Simulation summary

Calculations on hexagonal Pt₆TiSi₂ (space group P6̄, hexagonal) (-2% equibiaxial strain in (0001)) with r2SCAN yield a cell parameter a of 6.545 Å, a c of 3.613 Å, a calculated density of 15.79 g/cc, an average nearest-neighbor distance ⟨dNN⟩ of 2.453 Å, a minimum distance from Ti to its nearest neighbors of 2.463 Å and a d_max from Ti to its first coordination shell of 2.717 Å.
Calculations on monoclinic TiNbMoSi₆ (space group P2, monoclinic) with r2SCAN yield a cell parameter a of 4.710 Å, a unit-cell edge length b of 6.505 Å, a c of 4.719 Å, a calculated density of 5.362 g/cc, an average nearest-neighbor distance ⟨dNN⟩ of 2.534 Å and a conventional-cell β of 119.7 deg.
Calculations on InAlPAs (space group Pmm2) (-3% biaxial strain in the (001) plane) with PBE yield a cell parameter a of 3.982 Å, a unit-cell edge length b of 4.010 Å, a c of 6.018 Å, a calculated density of 4.280 g/cc, an average nearest-neighbor distance ⟨dNN⟩ of 2.450 Å and a minimum distance from As to its nearest neighbors of 2.459 Å.
With r2SCAN, we obtain for NbNi3 (space group Pmmn) (+1.2% biaxial strain in the (010) plane) a cell parameter a of 4.267 Å, a unit-cell edge length b of 5.019 Å, a c of 4.565 Å, a calculated density of 9.138 g/cc, an average nearest-neighbor distance ⟨dNN⟩ of 2.507 Å and a minimum distance from Ni to its nearest neighbors of 2.504 Å. In experiments on NbNi3 (Pmmn), a = 4.26, b = 5.116, c = 4.565 Å (diffraction, on the paper's own axes).
Calculations on rhombohedral Bi₂RuFeO₆ (space group R3, rhombohedral) with PBE yield a cell parameter a of 5.666 Å, a c of 13.82 Å, a calculated density of 8.699 g/cc and an average nearest-neighbor distance ⟨dNN⟩ of 2.088 Å.
Calculations on orthorhombic CrSBr (space group Pmmn, orthorhombic) ([001] axis strained uniaxially by +0.8%) with rev-vdW-DF2 yield a cell parameter a of 3.519 Å, a unit-cell edge length b of 4.705 Å, a c of 8.042 Å, a calculated density of 4.090 g/cc, an average nearest-neighbor distance ⟨dNN⟩ of 2.423 Å and a minimum distance from S to its nearest neighbors of 2.380 Å. Experimentally, CrSBr (orthorhombic FeOCl-type, Pmmn) has a = 3.507, b = 4.748, c = 7.934 Å (160 K, Pmnm setting, neutron powder diffraction, on the paper's own axes). Experimentally, unstrained CrSBr (Pmmn) has a density of 4.099 g/cm³ (single crystal, 294 K, X-ray density, single-crystal X-ray diffraction).
Calculations on Cs6OBr4 (space group R-3c) (+1.6% biaxial strain in the (0001) plane) with PBE yield a cell parameter a of 14.23 Å, a c of 17.48 Å, a calculated density of 3.683 g/cc, an average nearest-neighbor distance ⟨dNN⟩ of 3.202 Å, a minimum distance from Cs to its nearest neighbors of 2.912 Å and a d_max from Cs to its first coordination shell of 2.912 Å.
Calculations on tetragonal CuPt (space group P4/mmm, tetragonal) (at a pressure of 1.5 GPa) with PBE yield a cell parameter a of 2.765 Å, a c of 3.618 Å, a calculated density of 15.53 g/cc, an average nearest-neighbor distance ⟨dNN⟩ of 2.663 Å, a minimum distance from Pt to its nearest neighbors of 2.663 Å and a d_max from Pt to its first coordination shell of 2.765 Å. In experiments on CuPt (hongshiite, R-3m) at ambient pressure, the density is 15.63 g/cm³.